Computed values

When HfZr2TiO8 in P2 (shear strain of +2.25% between the [010] and [001] directions) is calculated with GLLB-SC, the CBM effective mass is 1.26 m_0.
We ran revTPSS on HfWO5 in Pm and found that its calculated VBM–CBM gap is 0.42 eV.
We ran PBEsol on PdFe3 in Cmmm and found that its mean atomic volume is 12.4 Å^3/atom. Measurements on PdFe3 (Pm-3m) find a volume of 13.91 Å³/atom (diffraction).
When monoclinic LiYO2 in P21/c (+2.4% equibiaxial strain in (001), other strain components zero) is calculated with HSE06@PBE, the calculated lowest direct bandgap is 5.521 eV.
We ran PBE on Cu2InAlO4 in P-3m1 (+1.6% equibiaxial strain in (0001), other strain components zero) and found that its calculated VBM–CBM gap is 0.69 eV.
We ran PBEsol on InGa2AlO6 in Cm (remark: without LO-TO splitting) and found that its highest Γ-point phonon frequency is 728 cm-1.
We ran HSE06@PBE on silica in Pna21 (+3% axial strain along [001] at fixed cross-section) and found that its calculated lowest direct bandgap is 7.297 eV. Experiment gives unstrained SiO2 (P42/mnm) an optical gap of 8.75 eV (single crystal, 290 K, optical absorption threshold).
We ran MACE-MPA-0 (machine-learned potential) on CdZnSeTe in R3m (+1.2% biaxial strain in the (10-10) plane) and found that its energy relative to the unstrained structure is 1.802 meV/atom and its mean in-plane stress σ∥ (positive = tensile) is 0.795 GPa.